We ran DFT-HSE06 on CoCsC4O4 (I-4, No. 82) and found that its calculated E_g (direct) is 5.310 eV.

We ran DFT (LDA) on silver gold gallium oxide (AgAu3Ga4O8) (R-3m, No. 166) (remark: doubtful: the gap is so narrow that the bands may be crossed or inverted) and found that its calculated E_g (direct) is 0.142 eV.

When Au2TeBr6 (R-3) is calculated with r2SCAN+D3(BJ), the calculated E_g (direct) is 1.684 eV.

When rhombohedral dibismuth triselenide (+3% [1-100] uniaxial strain, lateral dimensions fixed) is calculated with HSE06+D3, the calculated E_g (direct) is 0.907 eV, the ΔE vs. the undeformed cell is 6.651 meV per atom and the uniaxial tensile stress (negative in compression) is 2.331 GPa. Experiment gives unstrained Bi2Se3 (tetradymite, R-3m) a band gap of 0.27 eV (298 K).

We ran PBE0@PBE on InF3 (indium trifluoride) (R-3c, No. 167) and found that its calculated E_g (direct) is 7.114 eV. In experiments on it, the band gap is 8.2 eV.

When cadmium tin selenide (Cd4SnSe5) (I-4, No. 82) is calculated with SCAN+rVV10, the calculated E_g (direct) is 1.663 eV.

When calcium lead chloride (Ca2PbCl6) (P-31m, No. 162) (biaxially strained by -1.5% in the (0001) plane) is calculated with SOGGA11-X, the calculated E_g (direct) is 6.735 eV.

We ran mBEEF on LiP3O8 (C2/m, No. 12) (with the lattice vectors of LiAs3O8) (remark: doubtful: it relaxed to a cell whose proportions differ from the given one's by over 8%) and found that its calculated E_g (direct) is 3.509 eV.

When SnPt2Se6 (C2/m) (+0.5% uniaxial strain along [010]) is calculated with HSE06+D3(BJ), the calculated E_g (direct) is 1.535 eV.

When NaC9H7O7 (P-1, No. 2) (-0.5% uniaxial strain parallel to [001]) is calculated with TASK, the calculated E_g (direct) is 4.009 eV.

When barium strontium zirconium sulfide (BaSrZrS4) (P21/m, No. 11) (with the lattice vectors of BaSrTiS4) is calculated with PBEsol0, the calculated E_g (direct) is 3.851 eV.

When SrCaTi2O6 (Pmn21) is calculated with DFT-HSE06, the calculated E_g (direct) is 3.748 eV.

When C10H7F2N3O (P-1, No. 2) is calculated with r2SCAN+D3(BJ), the calculated E_g (direct) is 3.550 eV.

We ran GW (G0W0@r2SCAN) on C10H12N2 (P21/c) (at 0.5 GPa) and found that its calculated E_g (direct) is 6.401 eV.

When Sc2As2Se3Te3 (Pm, No. 6) (at 4 gigapascals) is calculated with GW (G0W0@HSE06), the calculated E_g (direct) is 0.636 eV.

We ran PBEsol+D3 on SrZnSi2O6 (R-3) and found that its calculated E_g (direct) is 4.161 eV.

We ran TASK on A-lanthanum sesquioxide ([1-100], [0001] shear strain component = +4.5%) and found that its calculated E_g (direct) is 5.390 eV. In experiments on La2O3 (C-form, Ia-3), the optical gap is 5.6 eV (film, onset of strong absorption, UV absorption edge).

When AlLaAs2O6 (R-3, No. 148) is calculated with DD-RSH-CAM, the calculated E_g (direct) is 5.164 eV.

We ran PBE0 on wolframite-type InVO4 (P2/c) (+1% biaxial strain in the (100) plane) and found that its calculated E_g (direct) is 3.698 eV.

When rubidium lead telluride (Rb2PbTe2) (Ibam, No. 72) (biaxially strained by +0.75% in the (001) plane) is calculated with DFT-HSE06, the calculated E_g (direct) is 1.993 eV, the orientationally averaged effective hole mass (harmonic average) is 1.503 m_0, the ΔE vs. the undeformed cell is 0.405 meV per atom and the average in-plane stress (tensile positive) is 0.191 GPa.

We ran GW (G0W0@r2SCAN) on barium mercury arsenide (Ba2HgAs2) (Cmc21, No. 36) (biaxially strained by -2.4% in the (001) plane) and found that its calculated E_g (direct) is 0.540 eV.

We ran HSE12s on SrPbO3 (strontium metaplumbate) (I4/mcm, No. 140) and found that its calculated E_g (direct) is 1.044 eV and its orientationally averaged effective hole mass (harmonic average) is 0.515 m_0. Experiment gives SrPbO3 (Pnma) a band gap of 1.76 eV (optical).

We ran DFT-HSE06 on MgB2S4 (I4/m) and found that its calculated E_g (direct) is 3.312 eV and its orientationally averaged effective hole mass (harmonic average) is 0.635 m_0.

When BAl4P4As (I-4) is calculated with DFT-HSE06, the calculated E_g (direct) is 2.499 eV and the orientationally averaged effective hole mass (harmonic average) is 0.320 m_0.

We ran GW (G0W0@r2SCAN) on Sn3GeS4Se4 (P2/m, No. 10) and found that its calculated E_g (direct) is 1.502 eV.

When strontium tin selenide (SrSn2Se3) (Immm, No. 71) is calculated with HSE03, the calculated E_g (direct) is 1.059 eV.

We ran DFT-HSE06 on CaRb2Se2O8 (R-3m, No. 166) (with the lattice vectors of Rb2PbSe2O8) and found that its calculated E_g (direct) is 5.873 eV, its Hill shear modulus is 14.22 GPa, its Hill-averaged Young's modulus is 36.47 GPa, its elastic modulus C11 is 55.11 GPa, its elastic modulus C12 is 27.38 GPa and its elastic modulus C13 is 11.54 GPa.

We ran B1WC on Ca2Cs2PAs (P4mm, No. 99) and found that its calculated E_g (direct) is 2.693 eV.

We ran PBE0@PBE on SnSi2O6 (C222, No. 21) and found that its calculated E_g (direct) is 5.976 eV.

We ran GW (G0W0@PBEsol) on ferroelectric lithium metatantalate (R3c, No. 161) and found that its calculated E_g (direct) is 5.431 eV. In experiments on it, the smallest direct gap is 4.9 eV (298 K).

We ran DFT-HSE06 on TiCdP2O8 (C2/m, No. 12) and found that its calculated E_g (direct) is 3.905 eV.

We ran DFT-PBEsol on Sr2GeF8 (C2/m) and found that its calculated E_g (direct) is 5.177 eV.